| formula | space group | system | lab value | theory | remark | result |
|---|---|---|---|---|---|---|
| Br2 Mo1 O2 | Cc | - | - | vdW-DF3-opt2 | - | volume 22.3 Å^3/atom |
| C5 Ta4 U1 | R$\bar{3}$m | - | - | DFT-r2SCAN | - | formation enthalpy -0.66 eV atom⁻¹ |
| orthorhombic LaFeO3 | Pnma | transition: Néel | Néel temperature = 480 °C | r2SCAN fit to orders, Monte Carlo | - | T_N (fit to magnetic configurations) 781 K |
| La3 Nb1 Sb5 | P$\bar{6}$2m | ISPIN = 1 | - | DFT-r2SCAN | - | volume 28.1 Å^3/atom |
| Cs1 Pd3 S1 Se3 | P3m1 | - | - | DFT-r2SCAN | - | volume 28.9 Å^3/atom |
| Ba2CdAs2 | Ibam | - | - | r2SCAN+rVV10 | - | calculated VBM–CBM gap 0.95 eV |
| Li1 Se2 Tl1 | I$\bar{4}$2d | - | - | DFT-r2SCAN | - | density 5.61 g cm⁻³; energy relative to competing phases -17 meV per atom; atomisation energy per atom 2.92 eV atom⁻¹ |
| KRe3O2N4 | Amm2 | - | - | r2SCAN+rVV10 | - | incompressibility 107 GPa |
| F6 Ge1 Tl2 | Fm$\bar{3}$m | - | - | r2SCAN+rVV10 | - | magnetic moment per atom 0.00 Bohr magnetons per atom |
| UO2Cl2·H2O | P21/m | - | - | r2SCAN+rVV10 | - | density 4.44 g cm⁻³; energy relative to competing phases 6 meV per atom; atomisation energy per atom 4.78 eV atom⁻¹ |
| B4 Sc1 W1 | Immm | - | - | DFT-r2SCAN | - | volume 9.1 Å^3/atom |
| S4 Sn1 Ti3 V2 | P$\bar{6}$m2 | - | - | DFT-PBE | - | magnetic moment per atom 0.00 Bohr magnetons per atom |
| MnPtGa | F-43m | - | - | DFT-r2SCAN | - | density 10.01 g cm⁻³; energy relative to competing phases 107 meV per atom; atomisation energy per atom 4.47 eV atom⁻¹; density of states at the Fermi level 0.43 per eV per atom |
| B2 Co4 Fe3 Mn2 | Cmmm | - | - | DFT-PBE | - | largest atomic magnetic moment 2.82 Bohr magnetons; spontaneous magnetization 1.91 T; abs(P(E$_F$)) 22 %; energy advantage of parallel spin alignment over the best alternative arrangement 70 meV per magnetic atom |
| O4 S1 Sr1 | I4$_1$/a | - | - | DFT-HSE06 | - | magnetic moment per atom 0.00 Bohr magnetons per atom |
| Be2 H6 Mg1 | P$\bar{1}$ | - | - | DFT-r2SCAN | - | magnetic moment per atom 0.00 Bohr magnetons per atom |
| Ir1 Rh1 Si1 | Pnma | - | - | DFT-r2SCAN | - | magnetic moment per atom 0.00 Bohr magnetons per atom |
| Ag6 Cs12 F19 | P$\bar{1}$ | - | - | DFT-r2SCAN | - | formation enthalpy -2.30 eV atom⁻¹ |
| Cl3 Lu1 | R$\bar{3}$ | - | - | DFT-PBE | - | volume 34.3 Å^3/atom |
| Ag1 Ca1 O4 Sb1 | P2/m | - | - | a learned potential, which relaxed it where DFT didn't | - | V (MLIP-relaxed) 12.98 Å^3/atom; formation energy of the structure optimised solely with a machine-learnt potential -1.858 eV atom⁻¹; ML-predicted energy above hull at the ML-relaxed geometry 99 meV per atom |
| lacunar spinel GaTi$_4$S$_8$ | - | - | - | DFT-PBE | - | largest atomic magnetic moment 0.36 Bohr magnetons; spontaneous magnetization 0.00 T; abs(P(E$_F$)) 0.0 %; energy advantage of parallel spin alignment over the best alternative arrangement -12 meV per magnetic atom |
| NdCo4B4 | P42/n | - | - | DFT-PBE | 4f moments left out | magnetic moment per atom 0.00 Bohr magnetons per atom |
| Al1 Fe1 In2 O6 | P$\bar{6}$m2 | - | - | r2SCAN+U | - | volume 11.3 Å^3/atom |
| B2O3 | C2 | - | B2O3 (amorphous): density = 1812 kg/m³ (298 K); B2O3 (phase not stated): cohesive energy = 3145.7 kJ/mol (298.15 K, enthalpy of atomisation at 298 K) | DFT-r2SCAN | - | density 1.11 g cm⁻³; atomisation energy per atom 6.68 eV atom⁻¹ |
| H1 Se1 Y1 | P$\bar{6}$m2 | - | - | DFT-HSE06 | - | calculated lowest direct bandgap 2.74 eV |
| Fe1 La1 Sb6 Th2 | C222 | - | - | DFT-r2SCAN | - | magnetic moment per atom 0.00 Bohr magnetons per atom |
| B3 Be1 Y2 | P6/mmm | - | - | DFT-r2SCAN | - | density 4.60 g cm⁻³; energy relative to competing phases 60 meV per atom; atomisation energy per atom 5.55 eV atom⁻¹; density of states at the Fermi level 0.28 per eV per atom |
| Fe3 O6 Rb1 | P6$_3$/m | - | - | r2SCAN+U | the magnetic order is undecided | largest atomic magnetic moment 3.93 Bohr magnetons; spontaneous magnetization 0.23 T; energy advantage of parallel spin alignment over the best alternative arrangement -27 meV per magnetic atom |
| Ag1 Bi1 Sr1 | P6$_3$/mmc | - | - | DFT-PBE | - | magnetic moment per atom 0.00 Bohr magnetons per atom |
| Cs3Mo2I9 | R3m | - | Cs3Mo2I9 (P63/mmc): volume = 40.18 Å³/atom (diffraction) | r2SCAN+rVV10 | - | volume 40.6 Å^3/atom |
| LiGdMgSn | F-43m | - | - | DFT-r2SCAN | - | density 5.75 g cm⁻³; energy relative to competing phases 285 meV per atom; atomisation energy per atom 2.90 eV atom⁻¹; density of states at the Fermi level 0.50 per eV per atom |
| VCo3 | P63/mmc | - | VCo3 (P6/mmm): volume = 11.21 Å³/atom (diffraction) | DFT-r2SCAN | - | volume 10.8 Å^3/atom |